Calculated properties

According to r2SCAN, orthorhombic Pb3SO6 (space group Cmcm, no. 63) (remark: doubtful: it includes the strain energy of another functional's geometry) has a formation enthalpy of -1.51 eV/atom. Experiment gives Pb3SO6 (phase not stated) a formation enthalpy of -344 kcal/mol (298 K). At the PET-OMat-S (machine-learned potential) level, MnP-type NiSi (space group Pnma, no. 62) shows a cell volume per atom of 12.1 Å³/atom. Experimentally, NiSi (Pnma) has a volume of 12.09 Å³/atom (diffraction). According to PBE+D3(BJ), monoclinic NiSbTe4 (space group P2/m, no. 10) (+0.8% biaxial strain in the (010) plane) has a distance from antimony to the furthest atom in its first coordination sphere of 3.038 angstrom and an out-of-plane strain normal to (010) of -0.599 %. According to HSE06@PBE, MgZnSi2O6 (space group Pmc21) has a calculated E_gap of 6.37 eV. At the PBEsol level, cubic MoN (space group F-43m, no. 216) shows a density of electronic states g(E) within roughly 0.2 eV on either side of the Fermi level of 1.030 states/eV per atom, a ⟨v_F⟩ of 3.880 10⁵ m/s and an E − E(WC-type) of 323.3 meV per atom. At the revPBE level, VO2(B) (space group C2/m, no. 12) shows a density of electronic states g(E) within roughly 0.4 eV on either side of the Fermi level of 0.414 states/eV per atom, a spin polarisation in the vicinity of the Fermi level of 94.74 % and a maximum spin magnetic moment on a single atom of 0.839 Bohr magnetons. According to PBE, orthorhombic Ru3Ni3P4 (space group Pmm2, no. 25) (+1.6% uniaxial strain along [001], other dimensions held) has an average nearest-neighbor distance of 2.271 angstrom, a min. P–1NN distance of 2.208 angstrom and a distance from phosphorus to the furthest atom in its first coordination sphere of 2.593 angstrom. According to PBEsol, monoclinic Sn3Ge5 (space group Pm, no. 6) has a formation enthalpy of 0.05 eV/atom. At the optB88-vdW level, monoclinic Ta2Nb2VN5 (space group C2/m, no. 12) (at 9 GPa) shows a density of electronic states g(E) within roughly 0.2 eV on either side of the Fermi level of 0.455 states/eV per atom. According to PET-OMat-S (machine-learned potential), trigonal GeSi5 (space group P3m1, no. 156) (+0.75% biaxial strain in the (0001) plane) has a lowest zone-center optical phonon frequency (negative if imaginary) of 87.44 cm⁻¹. At the PET-OMAD-S (machine-learned potential) level, cubic HfCo2 (space group Fd-3m, no. 227) (at 3 GPa) (remark: without LO-TO splitting) shows a highest optical phonon frequency at Γ of 335 cm⁻¹. At the rSCAN level, trigonal Nb2SnO6 (space group P-3m1, no. 164) (on the lattice of Nb2TiO6) (remark: doubtful) shows a density of electronic states g(E) within roughly 0.2 eV on either side of the Fermi level of 0.267 states/eV per atom. At the PBEsol level, hexagonal Zr3Al3C5 (space group P63/mmc, no. 194) shows a cell volume per atom of 12.0 Å³/atom. At the PBE level, β-Sn3N4 (remark: doubtful) shows a Hill shear modulus of 34.80 GPa, an isotropic Young's modulus in the Voigt–Reuss–Hill (VRH) scheme of 94.16 GPa, an elastic constant C11 of 142.4 GPa, an elastic constant C12 of 96.00 GPa, an elastic constant C13 of 62.83 GPa and an elastic constant C33 of 240.8 GPa. Experimentally, Sn3N4 (γ, spinel, Fd-3m) has a shear modulus of 64 GPa (nanoindentation). According to r2SCAN, Cs4RuPtF12 (space group P-3m1) has a net magnetic moment μ of 0.11 μB per atom. At the LDA level, hexagonal WMo2N3 (space group P-6m2, no. 187) (remark: doubtful: it includes the strain energy of another functional's geometry) shows a formation enthalpy of -1.00 eV/atom.